Simulation summary

With DFT (LDA), we obtain for Ni substituting for Rh in C16 Zr2Rh (sublattice concentration 1/8) (remark: doubtful: it includes the strain energy of another functional's geometry) a substitution energy of 0.6 eV. When bulk Sr2MgB2O6 (C2/m) is measured, the optical gap is 7.21 eV (single crystal, UV cut-off edge in transmission). With DFT (r2SCAN), we obtain for the (100) surface of Sr2MgB2O6 in C2/m (11.8 Å film) a calculated minimum direct band gap of 3.929 eV.